Simulation summary

EAM (force field) predicts that Al4CuNi (P3m1) (remark: doubtful: it relaxed to a cell whose proportions differ from the given one's by over 8%) has a volume of 15.0 Å³ per atom.
hybrid DFT (HSE06) predicts that Cr2Hf3Si4Ti (Amm2) has a volume of 15.4 Å³ per atom.
DFT (PBEsol) gives GeIr2Ti (Fm-3m) a volume of 14.5 Å³ per atom.
rev-vdW-DF2 predicts that HfSn4Se10 (P-3m1) (+1.5% biaxial strain in the (0001) plane) has a volume of 26.5 Å³ per atom.
CHGNet 0.3.0 (machine-learned potential) gives Cu2NiSn (P4/mmm) (-1.5% uniaxial strain along [110]) a volume of 13.8 Å³ per atom. Measurements on unstrained Cu2NiSn (Fm-3m) find a volume of 13.26 Å³/atom (diffraction).
rev-vdW-DF2 gives SnTe10Zr4 (C2/m) a volume of 30.6 Å³ per atom.
PET-MAD-S 1.6 (machine-learned potential) gives magnesium scandium sulfide thiospinel (-1.5% strain applied along the [001] axis) a volume of 21.6 Å³ per atom. In the lab, unstrained MgSc2S4 (Fd-3m) shows a volume of 21.43 Å³/atom (diffraction).
optB88-vdW gives Bi2S2Te (R3m) a volume of 29.6 Å³ per atom.
DFT (r2SCAN) gives Pb2Se7Sn6Te (I4/mmm) a volume of 28.6 Å³ per atom.
DFT (PBEsol) gives ordered Mg0.5Zn0.5O (Cm) a volume of 11.9 Å³ per atom.
DFT (r2SCAN) predicts that Hg6MgTe7 (R3m) has a volume of 35.3 Å³ per atom.
MS1 predicts that CMgZr3 (Pm-3m) has a volume of 19.4 Å³ per atom.